Computed values

BEEF-vdW run on CsMgSbBr6 in P312 finished: volume per atom = 41.1 Å3/atom
HSE06 run on CdZn3TeSSe2 in Amm2 finished: volume per atom = 25.2 Å3/atom
r²SCAN run on LuCo4Ga in F-43m finished: volume per atom = 13.5 Å3/atom
PBEsol+SOC run on LaYHgZn in F-43m finished: volume per atom = 25.2 Å3/atom
HSE06+D3 run on VSbO5 in P4/nmm finished: volume per atom = 13.7 Å3/atom
r²SCAN run on Pd2In3 in P-3m1, (0001) in-plane biaxial strain of -1.6% finished: volume per atom = 19.6 Å3/atom
HSE06+D3(BJ) run on ZnSb2S in R3m finished: volume per atom = 26.0 Å3/atom
r²SCAN+D3(BJ) run on CsTiO6I in P312, (0001) in-plane biaxial strain of -1% finished: volume per atom = 17.1 Å3/atom
r²SCAN+rVV10 run on MgCd2Hg2O5 in P1 finished: volume per atom = 15.6 Å3/atom
optB88-vdW run on HfSn2S6 in R-3, at 1.5 GPa finished: volume per atom = 22.4 Å3/atom
HSE03 run on Cu2Au2Ag in C2/c, (001) in-plane biaxial strain of -0.75% finished: volume per atom = 15.4 Å3/atom
PBEsol run on InAl3Sb4 in I-42m, (100) in-plane biaxial strain of -1% finished: volume per atom = 30.1 Å3/atom
PBEsol run on Lu2SbTe in C2/m finished: volume per atom = 26.8 Å3/atom
r²SCAN+rVV10 run on NiCu2 in C2/m finished: volume per atom = 10.9 Å3/atom
HSE03 run on KNa2TlCl4 in P2/m finished: volume per atom = 27.7 Å3/atom
r²SCAN+rVV10 run on WNi3 in P63/mmc finished: volume per atom = 11.5 Å3/atom
PBEsol run on CoSn2 in I4/mcm, -1.2% uniaxial strain along [100] finished: volume per atom = 17.6 Å3/atom [measured: unstrained CoSn2 (I4/mcm): volume = 18.42 Å³/atom (diffraction)]
r²SCAN run on LiNb3O8 in Cm, at a pressure of 2 GPa finished: volume per atom = 13.1 Å3/atom [measured: LiNb3O8 (P21/c) at ambient pressure: volume = 11.40 Å³/atom (diffraction)]
PET-OMAD-S (machine-learned potential) run on Hf2MoAg in Fm-3m finished: volume per atom = 18.1 Å3/atom
PBEsol run on Fe2Al3 in I4/mmm finished: volume per atom = 12.1 Å3/atom
PET-OMat-S (machine-learned potential) run on SrCu2O4 in I41/a finished: volume per atom = 12.4 Å3/atom
rVV10 run on BaBi2O4 in C2/m, at 6 GPa finished: volume per atom = 17.3 Å3/atom
r²SCAN+rVV10 run on KSnFI2 in P21/m finished: volume per atom = 31.4 Å3/atom
PBEsol run on Zr2Al in I4/mcm finished: volume per atom = 20.4 Å3/atom